With hybrid DFT (HSE06), we obtain for PbCuI3 [P63mc] a computed band gap of 2.11 eV.

With DFT (r2SCAN), we obtain for NiCuAl2 intermetallic [P4/mmm, No. 123] a computed band gap of 0.00 eV.

With DFT (r2SCAN), we obtain for neptunium arsenide (NpAs) [R-3m, No. 166] a computed band gap of 0.00 eV.

With hybrid DFT (HSE06), we obtain for barium antimonide (Ba2Sb) [P63/mmc, No. 194] a computed band gap of 0.00 eV.

With hybrid DFT (HSE06), we obtain for NaYO2 [C2/m] a computed band gap of 5.96 eV.

With hybrid DFT (HSE06), we obtain for TlAs4O6I [P6/mmm] a computed band gap of 3.67 eV.

Calculations on rock-salt BaS [Fm-3m] with DFT (r2SCAN) yield a computed band gap of 2.58 eV. Measurements on it find a band gap of 3.78 eV (rock salt, indirect).

With r2SCAN+rVV10, we obtain for Ba2Pd intermetallic [R-3m, No. 166] a computed band gap of 0.00 eV.

With DFT (r2SCAN), we obtain for FeSi-type OsSi [P213, No. 198] a computed band gap of 0.61 eV. In experiments on it, the band gap is 0.34 eV (direct).

With hybrid DFT (HSE06), we obtain for La4CO4 [R-3m] a computed band gap of 0.94 eV.

Calculations on CsMgF3 [Pm-3m] with GW (G₀W₀@r2SCAN) yield a computed band gap of 11.41 eV.

Calculations on LaPtIn [P-62m] with DFT (r2SCAN) yield a computed band gap of 0.00 eV. When LaPtIn (P-62m) is measured, the band gap is 0 eV (a metal, no gap).